Benchmark for Cd5V3O(PO4)6 (C2/c)

Volume: calculated: r2SCAN+U 12.07 Å³/atom | experiment: 11.98 Å³/atom (diffraction)